First-principles data

1. cubic Nb3Co (No. 223): PET-OMat-S (machine-learned potential) B0 182 GPa
2. delta′-NbN: DFT (r2SCAN) average volume per atom 10.7 Å³/atom [measured: volume = 10.55 Å³/atom (diffraction)]